DFT results

Formula, Space group, Functional, Mean atomic volume [A^3/atom], experiment
MgCuO2, "I41/amd, no. 141", SevenNet-0 (machine-learned potential), 9.9, -
YOI, "P4/nmm, no. 129", LDA, 22.3, -
WMoC2, Imm2, PET-OMAD-S (machine-learned potential), 10.2, -
hcp Pb, P63/mmc, PBEsol, 30.0, volume = 29.31 Å³/atom (diffraction)
MgCd2Zn2Te5, "R3m, no. 160", r2SCAN, 32.3, -
Ir2NiSi6, "Immm, no. 71", PET-OMat-S (machine-learned potential), 14.8, -
MgZnO2, P-4m2, r2SCAN, 11.8, -
AlNi, C2/m, MEAM (force field), 12.4, AlNi (Pm-3m): volume = 11.96 Å³/atom (diffraction)
ordered Sc0.5In0.5N, "P4/mmm, no. 123", PET-OMat-S (machine-learned potential), 12.3, -
Pb4Si4C5Ge3, "Pm, no. 6", r2SCAN, 18.4, -
Zn2AsBr, P2, SevenNet-l3i5 (machine-learned potential), 24.9, -
NiZnSn2, "P-3m1, no. 164", PBEsol, 18.7, -
Sr3ZrHf2O9, "Cmmm, no. 65", LDA, 13.6, -
TiNbGe2Si2, "F222, no. 22", PET-OMAD-S (machine-learned potential), 14.9, -
BaSrZrTiO6, "F-43m, no. 216", rigid-ion Morse (force field), 13.4, -
L12 Au3Ni, -, PBEsol, 15.7, -